Compound	Symmetry	Method	Remark	Result	observed
Mn₂PN₃	#44	r²SCAN+rVV10	-	maximum on-site magnetic moment 3.57 μ_B; saturation magnetisation μ_0M_s 0.00 T; magnetic energy difference ΔE = E_other − EFM (lowest-energy other order) -542 meV per magnetic atom	-
Fe₈Si₃O₁₆	#8	r²SCAN+U	-	maximum on-site magnetic moment 3.92 μ_B; saturation magnetisation μ_0M_s 0.00 T; magnetic energy difference ΔE = E_other − EFM (lowest-energy other order) -87 meV per magnetic atom	-
GdNb₂Mo₂H₅	#139	r2SCAN	-	maximum on-site magnetic moment 6.92 μ_B; saturation magnetisation μ_0M_s 0.79 T; abs((N_↑ − N_↓)/(N_↑ + N_↓)) at EF 18 %; magnetic energy difference ΔE = E_other − EFM (lowest-energy other order) 3 meV per magnetic atom	-
Mg₂MnNCl₃	#156	r2SCAN	-	maximum on-site magnetic moment 3.54 μ_B; saturation magnetisation μ_0M_s 0.00 T; abs((N_↑ − N_↓)/(N_↑ + N_↓)) at EF 0.0 %; magnetic energy difference ΔE = E_other − EFM (lowest-energy other order) -494.4 meV per magnetic atom	-
Ba₃SrTi₂Re₂O₁₂	#122	r2SCAN	-	maximum on-site magnetic moment 1.17 μ_B; saturation magnetisation μ_0M_s 0.00 T; magnetic energy difference ΔE = E_other − EFM (lowest-energy other order) -207.7 meV per magnetic atom	-
NaCuO₂	#227	r2SCAN	-	maximum on-site magnetic moment 0.98 μ_B; saturation magnetisation μ_0M_s 0.59 T; magnetic energy difference ΔE = E_other − EFM (lowest-energy other order) 37 meV per magnetic atom	-
LiCr(BF₄)F₂	#2	r²SCAN+U	-	maximum on-site magnetic moment 2.85 μ_B; saturation magnetisation μ_0M_s 0.00 T; magnetic energy difference ΔE = E_other − EFM (lowest-energy other order) -500 meV per magnetic atom	-
Ba₂Cu₅O₆Br₂	#44	r²SCAN+rVV10	the magnetic order is undecided	maximum on-site magnetic moment 0.59 μ_B; saturation magnetisation μ_0M_s 0.04 T	-
BaCoO3	R-3m	r2SCAN	-	maximum on-site magnetic moment 2.83 μ_B; saturation magnetisation μ_0M_s 0.37 T; abs((N_↑ − N_↓)/(N_↑ + N_↓)) at EF 100 %; magnetic energy difference ΔE = E_other − EFM (lowest-energy other order) 10 meV per magnetic atom	BaCoO3 (hexagonal, chains of face-sharing CoO6 octahedra, P63/mmc): ordered moment 0.53 μB (for Co, neutron powder diffraction)
Fe₃O₅	#15	r²SCAN+U	-	maximum on-site magnetic moment 3.81 μ_B; saturation magnetisation μ_0M_s 0.00 T; abs((N_↑ − N_↓)/(N_↑ + N_↓)) at EF 0.0 %; magnetic energy difference ΔE = E_other − EFM (lowest-energy other order) -139 meV per magnetic atom	-
KTiCl₃	#12	r²SCAN+U	-	maximum on-site magnetic moment 1.51 μ_B; saturation magnetisation μ_0M_s 0.00 T; magnetic energy difference ΔE = E_other − EFM (lowest-energy other order) -85 meV per magnetic atom	-
MnRuOs₃	#51	r2SCAN	-	maximum on-site magnetic moment 3.42 μ_B; saturation magnetisation μ_0M_s 0.00 T; abs((N_↑ − N_↓)/(N_↑ + N_↓)) at EF 0.0 %; magnetic energy difference ΔE = E_other − EFM (lowest-energy other order) -262 meV per magnetic atom	-
Ti3AlO	Pm-3m	r2SCAN	-	maximum on-site magnetic moment 0.28 μ_B; saturation magnetisation μ_0M_s 0.24 T; abs((N_↑ − N_↓)/(N_↑ + N_↓)) at EF 31 %; magnetic energy difference ΔE = E_other − EFM (lowest-energy other order) 2.3 meV per magnetic atom	-
CsFeF₃	#194	PBE	-	maximum on-site magnetic moment 3.41 μ_B; saturation magnetisation μ_0M_s 0.49 T; magnetic energy difference ΔE = E_other − EFM (lowest-energy other order) 3 meV per magnetic atom	CsFeF3 (6H hexagonal perovskite, P63/mmc): saturation moment per atom 0.262 μB (4.2 K)
K₃Fe₂O₄	#70	r2SCAN	-	maximum on-site magnetic moment 3.35 μ_B; saturation magnetisation μ_0M_s 0.00 T; magnetic energy difference ΔE = E_other − EFM (lowest-energy other order) -156 meV per magnetic atom	-
Pb₄Fe₂O₇	#12	r²SCAN+U	-	maximum on-site magnetic moment 3.76 μ_B; saturation magnetisation μ_0M_s 0.00 T; magnetic energy difference ΔE = E_other − EFM (lowest-energy other order) -199 meV per magnetic atom	-
Mn5(SO4)6	P-1	r2SCAN	-	maximum on-site magnetic moment 4.32 μ_B; saturation magnetisation μ_0M_s 0.34 T	-
LiMn₂Ge₂	#139	r2SCAN	-	maximum on-site magnetic moment 3.64 μ_B; saturation magnetisation μ_0M_s 0.00 T; abs((N_↑ − N_↓)/(N_↑ + N_↓)) at EF 0.0 %; magnetic energy difference ΔE = E_other − EFM (lowest-energy other order) -188 meV per magnetic atom	-
Na4FeO3	Cc	r2SCAN	-	maximum on-site magnetic moment 3.16 μ_B; saturation magnetisation μ_0M_s 0.00 T; magnetic energy difference ΔE = E_other − EFM (lowest-energy other order) -19 meV per magnetic atom	-
La₂Mn₂I	#194	r2SCAN	-	maximum on-site magnetic moment 3.50 μ_B; saturation magnetisation μ_0M_s 0.00 T; abs((N_↑ − N_↓)/(N_↑ + N_↓)) at EF 0.0 %; magnetic energy difference ΔE = E_other − EFM (lowest-energy other order) -300 meV per magnetic atom	-
La₂CrVO₆	#14	r²SCAN+U	-	maximum on-site magnetic moment 2.37 μ_B; saturation magnetisation μ_0M_s 0.00 T; magnetic energy difference ΔE = E_other − EFM (lowest-energy other order) -44 meV per magnetic atom	-
U₅P₂S₃	#166	r2SCAN	the magnetic order is undecided	maximum on-site magnetic moment 2.25 μ_B; abs((N_↑ − N_↓)/(N_↑ + N_↓)) at EF 30 %; magnetic energy difference ΔE = E_other − EFM (lowest-energy other order) 9 meV per magnetic atom	-
ThMnCuGe₂	#129	r2SCAN	-	maximum on-site magnetic moment 3.61 μ_B; saturation magnetisation μ_0M_s 0.00 T; abs((N_↑ − N_↓)/(N_↑ + N_↓)) at EF 0.0 %; magnetic energy difference ΔE = E_other − EFM (lowest-energy other order) -27 meV per magnetic atom	-
CoFe₂SiN₄	#121	r2SCAN	-	maximum on-site magnetic moment 3.37 μ_B	-